DFT results

| Compound | Space group | Functional | Mean atomic volume [A^3/atom] | experiment |
|---|---|---|---|---|
| yellow-phase cesium tin triiodide | - | SCAN | 44.9 | volume = 43.59 Å³/atom (300 K, diffraction) |
| Pb4V2O4(Se2O5)(SeO3)4 | Fdd2 | vdW-DF-cx | 14.8 | volume = 15.07 Å³/atom (296 K, diffraction) |
| C15 HfZn2 | Fd-3m | optB88-vdW | 16.3 | volume = 16.34 Å³/atom (diffraction) |
| hcp Sc | P63/mmc | optB86b-vdW | 23.9 | volume = 25.00 Å³/atom (diffraction) |